Simulation summary

| Compound | Symmetry | Functional | Result | observed |
|---|---|---|---|---|
| monoclinic WCaSr2O6 | - | r2SCAN | magnetic moment 0.00 Bohr magnetons per atom | - |
| Li2Cs2GeO4 | P-1, #2 | r2SCAN | LTC in the direction of easiest heat flow at 300 K from the phonon Boltzmann equation at the r2SCAN level 1.31 W/(m·K) | - |
| beta-TaON | P2_1/c, #14 | r2SCAN | r2SCAN high-frequency relative permittivity 7.89 | - |
| RuMgO4 | P2/c, #13 | r2SCAN | density 4.91 g/cc; formation energy with respect to competing phases 42 meV atom⁻¹; cohesive energy 4.82 eV per atom | - |
| RbF·H2O | Pnma | HSE06 | E_form -1.75 eV per atom | - |
| In4Sb3As | P-43m, #215 | HSE06 | calculated smallest direct gap 0.23 eV | - |
| A15 AuNb3 | - | r2SCAN | average volume per atom 17.8 Å³ per atom | volume = 17.56 Å³/atom (diffraction) |
| IrLa2LiO6 | P2_1/c, #14 | r2SCAN | largest local moment 0.80 Bohr magnetons; spontaneous magnetization 0.00 T; E(lowest non-FM order) − E(FM) -2 meV per magnetic atom | - |